Computed values

Experiment gives Fe2SiO4 (Pnma) a shear modulus of 51 GPa (300 K) and a Young's modulus of 141 GPa (296 K, from the bulk modulus and Poisson's ratio measured by Chung). At the r2SCAN+U level, α-Fe2SiO4 shows a shear modulus of 45.9 GPa and a Young's modulus of 124 GPa.

At the r2SCAN level, the scandium chromium carbide Sc3CrC4 (Immm) shows an energy of formation of -0.55 eV/atom.

At the r2SCAN level, LuSnSbO6 (P312) shows a volume of 12.7 Å³/atom.

According to r2SCAN+rVV10, Ba2Pd(AsO4)2 (C2/m) has a shear modulus of 21 GPa and a Young's modulus of 57 GPa.

At the r2SCAN level, Ca2CoRu3Ge4 (P-4m2) shows a largest atomic moment of 0.68 μB, a magnetisation of 0.00 T, a size of the spin polarisation at Fermi level of 0.00 % and a lead of parallel spins over the best other order of -6 meV per magnetic atom.

According to r2SCAN, Na4Sr2SiP4 (Cc) has a net moment of 0.00 μB/atom.

At the r2SCAN level, YMnSi (Pnma) shows a lead of the best altermagnetic order over the best other of -24.5 meV per magnetic atom.

At the HSE06 level, pyrite-type ZnSe2 (Pa-3) shows a calculated band gap of 1.67 eV.

According to the RPA on a second structure type (on r2SCAN's orbitals), intermetallic NbRhSn (F-43m) has a relative energy of the ZrBeSi-type form by the RPA of 111 meV per atom and an absolute RPA energy difference from the ZrBeSi-type form of 111 meV per atom.

According to r2SCAN+U, Li3Zn3Ti6O16 (P21) (remark: the magnetic order is undecided) has a largest atomic moment of 0.58 μB, a magnetisation of 0.00 T and a lead of parallel spins over the best other order of -1 meV per magnetic atom.

At the r2SCAN+rVV10 level, the sodium tin selenide Na2SnSe3 (P21/c) shows a volume of 27.3 Å³/atom.

At the HSE06 level, Rb3AsS4 (I-43m) shows a calculated least direct gap of 3.40 eV.